Calculated properties

DFT-PBEsol run on Ni3Au2AgBi2 [Amm2], on the lattice of Ni3Au2AgSn2 finished: calculated Eg = 0.00 eV
WC run on C1 Cr1 Mo1 N1 [No. 156], biaxially strained by +1% in the (0001) plane finished: calculated Eg = 0.00 eV
mBEEF run on tetragonal barium tungstate, -2.4% axial strain in the [001] direction finished: calculated Eg = 5.15 eV
DFT (LDA) run on As2 Li1 Sr1 Zn1 [No. 119] finished: calculated Eg = 0.00 eV
DFT-PBEsol run on ordered Zn₀.₆Hg₀.₄S₀.₈Te₀.₂ [No. 44], biaxially strained by +0.8% in the (001) plane finished: calculated Eg = 0.00 eV
DFT (r2SCAN) run on ordered Mg₀.₂Zn₀.₈S₀.₆Se₀.₄ [No. 160] finished: calculated Eg = 2.06 eV
DFT-PBEsol run on Cu1 Pd3 Sb6 Sn2 [No. 148] finished: calculated Eg = 0.00 eV
DFT (r2SCAN) run on YAgCuSn [F-43m], on the lattice of YAgCuPb finished: calculated Eg = 0.00 eV
r2SCAN+D3(BJ) run on 1T-hafnium diselenide, +1.5% axial strain in the [11̄00] direction finished: calculated Eg = 0.81 eV [expt.: unstrained HfSe2 (P-3m1): band gap = 1.1 eV]
hybrid DFT (HSE06) run on Fe1 O6 Sr2 Zn1 [No. 225], under an applied pressure of 3 GPa finished: calculated Eg = 0.00 eV
BLYP run on Hg1 Ir7 [No. 225], biaxially strained by -1.5% in the (111) plane finished: calculated Eg = 0.00 eV
PBEsol+DMFT run on Cr1 Cu3 [No. 59], biaxially strained by +2% in the (001) plane finished: calculated Eg = 0.00 eV
B3LYP run on BaLaKS3 [Cmcm] (remark: doubtful: the cell's symmetry or starting geometry may have kept it from a lower structure) finished: calculated Eg = 3.20 eV
DFT (r2SCAN) run on yttrium pyrosilicate (Y₂Si₂O₇) [No. 12], with the lattice vectors of La₂Si₂O₇ finished: calculated Eg = 4.70 eV
hybrid DFT (HSE06) run on Al1 As3 Ga3 N1 [No. 160] finished: calculated Eg = 0.00 eV
DFT (LDA) run on C₃H₅N₉ [No. 2], biaxially strained by +2% in the (001) plane finished: calculated Eg = 3.25 eV
DFT (r2SCAN) run on LaAlTa2O8 [I-4] finished: calculated Eg = 3.59 eV
AM05 run on As3 Y4 [No. 166], under an applied pressure of 4 GPa finished: calculated Eg = 0.00 eV
B1WC run on As3 Rb1 Zn4 [No. 123] finished: calculated Eg = 0.77 eV [expt.: band gap = 0.58 eV (polycrystal, Arrhenius fit of intrinsic resistivity above 595 K)]
TASK run on AgBiTe2 [R-3m], started as R-3m (remark: doubtful: the gap is so narrow that the bands may be crossed or inverted) finished: calculated Eg = 0.13 eV [expt.: AgBiTe2 (rocksalt (B1), Fm-3m): band gap = 0.3 eV]
GW (G₀W₀@r2SCAN) run on ordered GeSe₀.₅Te₀.₅, isolated sheet, biaxial strain ε∥ = -0.75% finished: calculated Eg = 0.83 eV
PBEsol+DMFT run on diniobium carbide (Nb₂C) [No. 164], shear strain of +1.2% between the [11̄00] and [112̄0] directions finished: calculated Eg = 0.00 eV [expt.: unstrained NbC0.5 (alloy, orthorhombic): band gap = 0 eV (a metal, no gap)]
hybrid DFT (HSE06) run on ordered PtGeTe₀.₅Se₀.₅ [No. 4], -1% axial strain in the [010] direction finished: calculated Eg = 0.60 eV
DFT (r2SCAN) run on Nb3HfO8 [Pmmm], +1% uniaxial strain along [100] finished: calculated Eg = 0.00 eV
hybrid DFT (HSE06) run on Au1 Ni1 Si2 Zr1 [No. 119], with the lattice vectors of ZrNiCuSi₂ finished: calculated Eg = 0.00 eV
evGW@r2SCAN run on ordered MgS₀.₂₅Se₀.₅Te₀.₂₅ [No. 40] finished: calculated Eg = 3.68 eV
hybrid DFT (HSE06) run on Ag2 Cd1 Ge1 S2 Se2 [No. 42] finished: calculated Eg = 1.18 eV
hybrid DFT (HSE06) run on ordered TiTa₀.₅Nb₀.₅NiGe₅ [No. 139] finished: calculated Eg = 0.00 eV
DFT (r2SCAN) run on Al3 As2 B4 P5 [No. 44], biaxially strained by -0.75% in the (010) plane finished: calculated Eg = 0.00 eV
revTPSS run on copper cadmium tin selenide (Cu₂CdSnSe₄) [No. 25] finished: calculated Eg = 0.00 eV [expt.: Cu2CdSnSe4 (stannite, I-42m): band gap = 0.94 eV (direct)]
HSE06@PBE run on As1 K1 Sn1 [No. 186], biaxially strained by -1% in the (101̄0) plane finished: calculated Eg = 0.69 eV [expt.: unstrained As1 K1 Sn1 (P63mc): band gap = 0.65 eV (powder, diffuse reflectance)]
LAK run on ordered ZrRhGa₀.₅Al₀.₅ [No. 187] finished: calculated Eg = 0.00 eV